| Compound | Space group | System | Theory | Volume [Å³/atom] | experiment |
|---|---|---|---|---|---|
| CoMoSi | Pnma | - | PBEsol | 12.3 | - |
| PtS$_{6}$SnZr | P3m1 | - | rev-vdW-DF2 | 21.2 | - |
| Nb$_{3}$W$_{3}$Zr$_{2}$ | Immm | - | HSE06 | 18.0 | - |
| C$_{2}$MgZr$_{3}$ | P6$_{3}$/mmc | - | r²SCAN | 17.2 | - |
| Cl$_{2}$H$_{5}$P | Imm2 | - | LDA | 16.5 | - |
| AgInSn | C2/m | - | r²SCAN | 24.8 | - |
| β-MoSi2 | P6222 | +1.6% biaxial strain in the (10-10) plane | HSE06 | 13.5 | unstrained MoSi2 (I4/mmm): volume = 13.42 Å³/atom (diffraction) |
| Mo2Al3 | I4/mmm | +2.4% biaxial strain in the (001) plane | PBEsol | 15.5 | - |